Computed values

When Bi6Cu3S10I (space group Pnma) (on the r2SCAN structure) is calculated with B3LYP, the calculated band gap is 1.75 eV.
We ran optB88-vdW on Al11NaO17 (space group P63/mmc) and found that its lattice constant a is 5.636 Å and its lattice constant c is 22.716 Å. As measured, it has a = 5.593, c = 22.61 Å (β-Al2O3, typical cell, varies with Na2O content).
We ran DFT-HSE06 on CdCl2-type Cl2Ni (cell and atomic positions from r²SCAN+U+rVV10) (remark: on the structure from r²SCAN+U+rVV10, of the electrons alone, at long wavelengths) and found that its refractive index is 1.89 and its birefringence is 0.225.
When F3Sc (space group Pm-3m) is calculated with DFT-r2SCAN, the energy of formation is -4.26 eV/atom. As measured, it has a formation enthalpy of -1629.2 kJ/mol (298 K).
We ran HSEsol on Li2MoO3(TeO3) (space group P21/c) and found that its calculated least direct gap is 4.33 eV.
We ran revPBE+D3 on CsSe3YZn (space group Cmcm) and found that its lattice constant a is 4.093 Å, its lattice constant b is 15.875 Å and its lattice constant c is 10.815 Å. Experiment gives it a = 4.141, b = 15.815, c = 10.928 Å (153 K, diffraction, on the paper's own axes).
When xenotime O4PY is calculated with DFT-PBE, the energy of formation is -3.02 eV/atom.
When KOH (space group P21/c) is calculated with DFT-HSE06, the lattice constant a is 5.748 Å, the lattice constant b is 3.956 Å, the lattice constant c is 7.926 Å and the cell angle β is 110.69 degrees. Measurements on it find a = 5.947 Å (77 K, neutron powder diffraction, on the paper's own axes).